Ta3Zn (Pm-3n); DFT (LDA); V/N 16 Å^3/atom
zirconium sulfide (ZrS) (No. 194); MS0; V/N 18 Å^3/atom [observed: ZrS (P4/nmm): volume = 19.88 Å³/atom (diffraction)]
Ti₄MoGeSi₂ (No. 65); DFT (r2SCAN); DOS near EF (about ±0.4 eV) 0.679 states/eV per atom; ΔE relative to the Imm2 configuration -62.88 meV per atom
In₅AlP₃Sb₃ (No. 156); optPBE-vdW; ΔHf -0.2 eV atom⁻¹